Computed values

DFT-HSE06 predicts that a substitutional Cu impurity at the Ta site (Cu_Ta) in M'-TaYO4 (P2/c) (1 out of 4) has a substitution energy of 14.05 eV.
DFT-HSE06 gives Cu4Mo (I4/mmm) a computed band gap of 0.00 eV.
DFT-r2SCAN gives a (101)-oriented surface of BiLiF4 (I41/a) (film thickness 9.6 Å) a surface energy of 0.59 J/m².
PET-OMat-S (machine-learned potential) predicts that the (10-11) surface of TaW2Mo2 (R-3m) (11.2 Å film) has a surface energy of 3.45 J/m².
DFT-PBEsol predicts that a neutral Se vacancy defect (Vac_Se) (next to 3 Cr and 1 Ni) in NiCr4InSe8 (F-43m) (supercell of 28 atoms) (remark: doubtful) has a density of states within about 0.4 eV of the Fermi level of 0.379 states/eV per atom, a spin polarisation near the Fermi level of 65.01 %, a net spin moment of the cell of 23.7 μB and a largest spin moment on one atom of 3.088 μB.
DFT-r2SCAN predicts that the (010) surface of Mg2Ag3In (Cmmm) (6.9 Å film) has a density of states within about 0.2 eV of the Fermi level of 0.340 states/eV per atom.
r2SCAN+SOC gives a (110)-oriented surface of InAuZr (F-43m) (film thickness 15.9 Å) a work function of 4.14 eV.
DFT-PBEsol predicts that a (11-20)-oriented slab of TiBaF6 (≈7-Å-thick layer) has an ionization potential of 9.22 eV.
DFT-r2SCAN predicts that a substitutional Y impurity at the Hf site (Y_Hf) (6-fold site) in Hf3Si2 (P4/mbm) (1 out of 18) has a lattice constant a of 7.011 Å, a lattice constant c of 3.695 Å, a mean distance from the doped site to its 6 nearest neighbours of 2.847 Å and a change in volume per atom of 1.570 %.
PET-OMat-S (machine-learned potential) gives CaTi2Ga4 (I4/mmm) (remark: without LO-TO splitting) a highest zone-center phonon frequency of 283 cm⁻¹.
DFT-r2SCAN gives AgPdZr (I4mm) a formation energy of -0.48 eV per atom.
DFT-PBEsol gives FeSb2 (Pnnm) a lattice constant a of 5.774 Å, a lattice constant b of 6.429 Å, a lattice constant c of 3.119 Å, a density of 8.588 g/cm³, a mean distance to the nearest neighbour of 2.525 Å and a shortest distance between two atoms of 2.525 Å. Experiment gives it a = 5.825, b = 6.531, c = 3.195 Å (marcasite, X-ray diffraction, on the paper's own axes) and a density of 8.154 g/cm³ (loellingite, 298 K).
DFT-HSE06 predicts that a substitutional Zn impurity at the Au site (Zn_Au) (14-fold site) in Au3Mg4As (R-3m) (1 out of 12) has a density of states within about 0.4 eV of the Fermi level of 0.242 states/eV per atom.
MACE-MPA-0 (machine-learned potential) predicts that a (110)-oriented surface of NiCoZr2Sb2 (I-42d) (film thickness 8.5 Å) has a surface energy of 1.51 J/m².
HISS gives Bi2NiF8 (C2/m) (remark: not the ground state; doubtful: the k-points may have missed a band edge, or a crossing of bands) a computed band gap of 6.24 eV.
DFT-PBEsol gives Fe3CrNb2 (P63/mmc) an elastic constant C13 of 169.8 GPa, an elastic constant C33 of 369.5 GPa, an elastic constant C44 of 90.13 GPa, a largest spin moment on one atom of 0.721 μB, a Poisson's ratio (Hill average) of 0.323 and a longitudinal speed of sound in a polycrystal of 6.550 km/s.